First-principles data

Within MACE-MPA-0 (machine-learned potential), Mg3ZnO4 (space group R-3m) is found to have a mean atomic volume of 9.8 Å^3/atom.

AgAl4 (space group R-3m, no. 166) ([11-20] axis strained uniaxially by +1%) was studied in GGA-PBEsol, where its mean atomic volume equals 16.3 Å^3/atom.

Ti5Ru3 (space group P4/mmm, no. 123) was studied in HSE, where its mean atomic volume equals 14.8 Å^3/atom.

Within HSE, ordered Mg0.5Cd0.5Te (space group R3m, no. 160) is found to have a mean atomic volume of 34.5 Å^3/atom.

Experiment gives SrPd5 (P6/mmm) a volume of 18.37 Å³/atom (diffraction). SrPd5 (space group P6/mmm, no. 191) was studied in PET-OMat-S (machine-learned potential), where its mean atomic volume equals 19.1 Å^3/atom.

Within r²SCAN, MnZnCo2Se4 (space group P-42m, no. 111) (remark: doubtful: the cells may be in different spin or electronic states, so their differences needn't come from the stated change) is found to have a mean atomic volume of 22.9 Å^3/atom.

Within GGA-PBEsol, AgInI4 (space group I-4) is found to have a mean atomic volume of 40.3 Å^3/atom.

Within rev-vdW-DF2, CdAgBi (space group P63mc) is found to have a mean atomic volume of 26.7 Å^3/atom.

AgCu2PS4 (space group Pmn21) was studied in GGA-PBEsol, where its mean atomic volume equals 17.9 Å^3/atom.

Sr2PtZn (space group P4/mmm, no. 123) was studied in GGA-PBEsol, where its mean atomic volume equals 25.7 Å^3/atom.

SrAuGe3 (space group I4mm, no. 107) was studied in PET-OMAD-S (machine-learned potential), where its mean atomic volume equals 21.2 Å^3/atom.

Within LDA, Li2YLuS4 (space group I-4m2, no. 119) is found to have a mean atomic volume of 18.7 Å^3/atom.

Hf2Ge (space group I4/mcm) was studied in LDA, where its mean atomic volume equals 18.3 Å^3/atom.

KMnF2Cl2 (space group P4/mmm, no. 123) was studied in r²SCAN, where its mean atomic volume equals 20.1 Å^3/atom.

RbCuS (space group P63/mmc, no. 194) was studied in PET-OMat-S (machine-learned potential), where its mean atomic volume equals 23.8 Å^3/atom.

Heusler ScAu2Al was studied in GGA-PBEsol, where its mean atomic volume equals 17.2 Å^3/atom.

Within EAM (force field), B2 PdAl (space group Pm-3m, no. 221) is found to have a mean atomic volume of 16.1 Å^3/atom.

Co2Fe (space group C2/c, no. 15) was studied in MEAM (force field), where its mean atomic volume equals 11.4 Å^3/atom.

In the lab, GeO2 (P42/mnm) shows a volume of 9.26 Å³/atom (diffraction). GeO2 (space group I4/m, no. 87) was studied in r²SCAN, where its mean atomic volume equals 11.4 Å^3/atom.

Within optPBE-vdW, ZrNbP2 (space group R3m, no. 160) is found to have a mean atomic volume of 17.6 Å^3/atom.

Within rev-vdW-DF2, Ni3Si (space group Pm-3m) (+2% uniaxial strain along [110]) is found to have a mean atomic volume of 10.7 Å^3/atom.

TiCuAl4 (space group P4/mmm) was studied in LDA, where its mean atomic volume equals 17.2 Å^3/atom.

ordered Cd0.75Hg0.25Se (space group R3m, no. 160) was studied in LDA, where its mean atomic volume equals 27.7 Å^3/atom.

As measured, Fe2P (P-62m) has a volume of 11.46 Å³/atom (diffraction). Within r²SCAN+rVV10, Fe2P (space group I4/mcm, no. 140) is found to have a mean atomic volume of 10.8 Å^3/atom.

Ag2HgGeTe4 (space group I-42m, no. 121) was studied in MACE-MPA-0 (machine-learned potential), where its mean atomic volume equals 33.6 Å^3/atom.

Within GGA-PBEsol, BaSr5SSe3Te2 (space group Cm, no. 8) ([100] axis strained uniaxially by -2.4%) is found to have a mean atomic volume of 31.6 Å^3/atom.

Au3B2 (space group R-3c, no. 167) was studied in GGA-PBEsol, where its mean atomic volume equals 13.3 Å^3/atom.

In2AlGaSSe3 (space group Cm) was studied in r²SCAN+D3(BJ), where its mean atomic volume equals 26.1 Å^3/atom.

In the lab, Al2Pt (Fm-3m) shows a volume of 17.20 Å³/atom (diffraction). Within HISS, Al2Pt (space group I4/mcm, no. 140) is found to have a mean atomic volume of 16.0 Å^3/atom.

Zn2SnTe2Se2 (space group P2, no. 3) (external pressure of 6 GPa) was studied in r²SCAN, where its mean atomic volume equals 25.7 Å^3/atom.

Sr4Cu2N (space group I4/mmm, no. 139) was studied in PET-OMat-S (machine-learned potential), where its mean atomic volume equals 29.8 Å^3/atom.

Within r²SCAN, InLaPt4 (space group F-43m, no. 216) is found to have a mean atomic volume of 19.0 Å^3/atom.